First-principles data

Crystal  Space group  System  Functional  Remark  Result  experiment
Ba2CuO2I  Pmmn  -  r²SCAN+rVV10  -  formation energy -2.14 eV/atom  -
BaGeSi3O9  P63  -  r2SCAN meta-GGA  -  density 3.85 g/cm³; energy above competing phases 47 meV/atom; cohesive energy 6.08 eV/atom  -
scheelite-type HfGeO4  -  -  HSE06 hybrid DFT  -  calculated band gap 6.25 eV  -
ZIF with beryllium centers, chlorine at ring sites 4 and 5, and bromine at site 2  -  -  Ours   (PBE-D3)  -  refractive index 1.571; static permittivity 2.74; largest sphere that fits 8.54 Å  -
(010)-oriented Mo2Zn3B2 surface  Cmmm  alternative termination  r²SCAN+rVV10  -  work function 4.62 eV  -
Tl2CuRhCl6  I4/m  -  r2SCAN meta-GGA  -  volume 23.0 Å³/atom  -
ordered Sn0.5Ge0.5O2  P2/c  -  r2SCAN meta-GGA  -  density 6.77 g/cm³; energy above competing phases 35 meV/atom; cohesive energy 4.89 eV/atom  -
ScHf2Po3Te3  P-31m  (0001) surface  r²SCAN+rVV10  -  work function 5.40 eV  -
PaIr3B2  P6/mmm  -  DFT-LDA  -  density 17.55 g/cm³; states at Fermi level 0.53 per eV per atom  -
SrCa4O5  R-3m  -  r2SCAN meta-GGA  -  density 3.77 g/cm³; energy above competing phases 18 meV/atom; cohesive energy 5.59 eV/atom  -
rock-salt RbI  -  -  r²SCAN+rVV10  -  magnetic moment 0.00 μB/atom  -
(10-3)-oriented PoOI2 surface  P2_1/m  -  r²SCAN+rVV10  perhaps lowered by a distortion  surface energy 0.23 J/m2  -
10 µm of 2H-AlGa3N4, doped to 1e16 cm⁻³  -  -  Band-to-band tunnelling model with HSE06 gap and PBE momentum matrix elements  -  log10 of the tunnelling current at breakdown -15.7 A/cm²  -
PbLaOSe2  P4/nmm  -  a learned potential, which relaxed it where DFT didn't  -  volume, as a learned potential alone relaxes it 24.42 Å³ per atom; formation energy, as a learned potential alone relaxes it -1.823 eV per atom; energy above rivals, as a learned potential alone relaxes it 124 meV per atom  -
YbPd  Pm-3m  -  r²SCAN+rVV10  -  formation energy -0.83 eV/atom  formation enthalpy -0.684 eV/atom (Knudsen effusion mass loss and mass spectrometry)
Cu Σ5(210) with B and Zr  -  -  Ours   (PBE)  -  boundary energy -0.849 J/m²; work of separation 3.06 J/m²; boundary expansion 1.02 Å  -